DFT (r2SCAN) predicts that ThCo₃ (space group Cmcm, #63) has a compression modulus of 129 GPa.
r2SCAN+rVV10 predicts that MgBe₂P₂ (space group P3̄m1, #164) has a compression modulus of 95 GPa.
DFT (r2SCAN) gives MoSn₁₅Ge₃₁Si₁₆As (space group P1, #1) a compression modulus of 69 GPa.
r2SCAN+U gives calcium titanium trioxide (CaTiO₃) (space group R3̄, #148) a compression modulus of 151 GPa. In the lab, CaTiO3 (Pnma) shows a bulk modulus of 180.6 GPa (X-ray diffraction in a diamond-anvil cell).
DFT (r2SCAN) gives LaPd5Cu2 (space group I4/mmm) a compression modulus of 136 GPa.
DFT (r2SCAN) gives Lu₁₅TaW₇TcO₄₈ (space group P1, #1) a compression modulus of 178 GPa.
DFT (r2SCAN) gives ScZrN₂ (space group I4₁/amd, #141) a compression modulus of 241 GPa.
DFT (r2SCAN) predicts that FeNi₂ (space group P3̄m1, #164) has a compression modulus of 201 GPa.
r2SCAN+rVV10 gives Yb₄Mg₂Sb₂S₃ (space group P3̄m1, #164) a compression modulus of 55 GPa.
DFT (r2SCAN) predicts that Na₃HI₂ (space group Cmcm, #63) has a compression modulus of 15 GPa.
DFT (r2SCAN) predicts that SrZr₂CN₂ (space group P3̄m1, #164) has a compression modulus of 181 GPa.
DFT (r2SCAN) gives Ca₃B₂N₄ (space group Cmce, #64) a compression modulus of 93 GPa.